Calculated properties

Q: What does RS-DDH give for TaLaBa2O6 [R-3]?
A: The calculated widest band gap in the vicinity of the Fermi level is 5.731 eV and the calculated occupied-unoccupied gap is 5.731 eV.

Q: What does HISS give for the Bi_Se defect in stannite SnCdAg2Se4 (1 in every 20 substituted) (remark: doubtful)?
A: The calculated widest band gap in the vicinity of the Fermi level is 0.724 eV, the calculated occupied-unoccupied gap is 0.724 eV and the total spin magnetic moment of the cell is 1 μ_B.

Q: What does HSE06 hybrid DFT give for the Sn_Bi defect in Bi2Ba2O2Se3 [C2/m] (1 in every 6 substituted) (remark: doubtful: a hybrid seldom loses a moment, so this one has probably kept a false state from its start)?
A: The calculated widest band gap in the vicinity of the Fermi level is 1.198 eV, the calculated occupied-unoccupied gap is 0.000 eV, the total spin magnetic moment of the cell is 0.000 μ_B and the largest on-site spin moment is 0.000 μ_B.

Q: What does HSE06 hybrid DFT give for MgCr2Te4 [I41/amd]?
A: The calculated widest band gap in the vicinity of the Fermi level is 0.679 eV, the calculated occupied-unoccupied gap is 0.679 eV and the largest on-site spin moment is 3.282 μ_B.

Task: estimate the r2SCAN0 result for the In_Al defect (next to 4 As) in Al3GaP2As2 [P-4m2] (1 in every 12 substituted).
Answer: calculated widest band gap in the vicinity of the Fermi level 2.974 eV and calculated occupied-unoccupied gap 2.974 eV

Task: estimate the HSE06 hybrid DFT result for the neutral He_i defect in SrAs [P-6m2] (cell size N_atoms = 32).
Answer: calculated widest band gap in the vicinity of the Fermi level 0.623 eV and calculated occupied-unoccupied gap 0.623 eV

Q: What does r2SCAN meta-GGA give for ZnCdMgO3 [C2/m]?
A: The calculated widest band gap in the vicinity of the Fermi level is 1.274 eV and the calculated occupied-unoccupied gap is 1.274 eV.

Task: estimate the HSE06 hybrid DFT result for the neutral V_Mo defect in rubidium indium molybdate [P-3m1] (cell size N_atoms = 36).
Answer: calculated widest band gap in the vicinity of the Fermi level 3.382 eV, calculated occupied-unoccupied gap 3.382 eV, total spin magnetic moment of the cell 6 μ_B and largest on-site spin moment 1.816 μ_B

Task: estimate the HSE06 hybrid DFT result for geikielite (magnesium metatitanate).
Answer: calculated widest band gap in the vicinity of the Fermi level 5.301 eV and calculated occupied-unoccupied gap 5.301 eV
When it is measured, the band gap is 3.7 eV (298 K).

Q: What does EV93 give for the Cr_Mn defect in MnNa2TeO6 [R3] (1 in every 4 substituted)?
A: The calculated widest band gap in the vicinity of the Fermi level is 0.895 eV and the calculated occupied-unoccupied gap is 0.000 eV.

Q: What does DFT (PBEsol) give for LaAgOSe [P4/nmm]?
A: The calculated widest band gap in the vicinity of the Fermi level is 1.197 eV and the calculated occupied-unoccupied gap is 1.197 eV.

Task: estimate the HSE06 hybrid DFT result for a neutral Cs vacancy (6-fold site) in Cs3CoH6 [Fm-3m] (30-atom cell) (remark: doubtful).
Answer: calculated widest band gap in the vicinity of the Fermi level 1.927 eV

Task: estimate the r2SCAN meta-GGA result for the As_Se defect (site 2 of 3) in CuLa3SiSe7 [P63] (1 in every 14 substituted).
Answer: calculated widest band gap in the vicinity of the Fermi level 1.485 eV and calculated occupied-unoccupied gap 0.000 eV

Q: What does HSE06 hybrid DFT give for the Bi_Hg defect in ZnHgCd2Te4 [Pm] (1 in every 4 substituted)?
A: The calculated widest band gap in the vicinity of the Fermi level is 1.413 eV and the calculated occupied-unoccupied gap is 0.000 eV.

Task: estimate the DFT (PBEsol) result for the Ba_Cs defect in CsHF [C2/m] (1 in every 8 substituted).
Answer: calculated widest band gap in the vicinity of the Fermi level 4.518 eV and calculated occupied-unoccupied gap 0.000 eV

Q: What does N12-SX give for a neutral Hg-on-Cd antisite in CdHgSeTe [R3m] (28-atom cell)?
A: The calculated widest band gap in the vicinity of the Fermi level is 0.215 eV and the calculated occupied-unoccupied gap is 0.215 eV.

Task: estimate the mBEEF result for Cu2MgSiSe4 [Pmn21].
Answer: calculated widest band gap in the vicinity of the Fermi level 1.507 eV and calculated occupied-unoccupied gap 1.507 eV

Q: What does r2SCAN+D3(BJ)-ATM give for the Si_P defect (site 2 of 2) in sodium calcium pyrophosphate [P-1] (1 in every 8 substituted)?
A: The calculated widest band gap in the vicinity of the Fermi level is 4.857 eV and the calculated occupied-unoccupied gap is 0.764 eV.

Q: What does HSE06 hybrid DFT give for the Cd_Fe defect in ε-iron monosilicide [P213] (1 in every 32 substituted)?
A: The calculated widest band gap in the vicinity of the Fermi level is 1.241 eV and the calculated occupied-unoccupied gap is 1.241 eV.
In experiments on undoped FeSi (ε, B20, P213), the band gap is 0.06 eV.

Task: estimate the DFT (PBEsol) result for the neutral V_O defect (next to 2 Hf and 1 Ti) in TiHf2GeO8 [P2/m] (cell size N_atoms = 24).
Answer: calculated widest band gap in the vicinity of the Fermi level 1.746 eV and calculated occupied-unoccupied gap 0.204 eV

Task: estimate the DD-r2SCANH result for hafnium trisulfide [P21/m].
Answer: calculated widest band gap in the vicinity of the Fermi level 2.273 eV and calculated occupied-unoccupied gap 2.273 eV
In the lab, it shows a band gap of 2.45 eV (monoclinic P2_1/m, single crystal, UV-VIS absorption).

Task: estimate the ωB97X result for the Ti_Zr defect in VZr2Hf2S10 [C2/m] (1 in every 4 substituted).
Answer: calculated widest band gap in the vicinity of the Fermi level 5.584 eV, calculated occupied-unoccupied gap 5.584 eV, total spin magnetic moment of the cell 2 μ_B and largest on-site spin moment 1.083 μ_B

Task: estimate the HSE06 hybrid DFT result for the Bi_As defect in Th3P4-type Th3As4 (6.25% Bi doping).
Answer: calculated widest band gap in the vicinity of the Fermi level 0.371 eV and calculated occupied-unoccupied gap 0.371 eV
Measurements on undoped Th3As4 (I-43d) find a band gap of 0.43 eV (experimental value quoted from the Gmelin handbook).

Q: What does DD-RSH-CAM give for zirconium(IV) nitride [R-3m]?
A: The calculated widest band gap in the vicinity of the Fermi level is 1.948 eV and the calculated occupied-unoccupied gap is 1.948 eV.
As measured, Zr3N4 (cubic Th3P4 type, I-43d) has a band gap of 1.6 eV (direct; spectroscopy combined with theory, soft X-ray spectroscopy).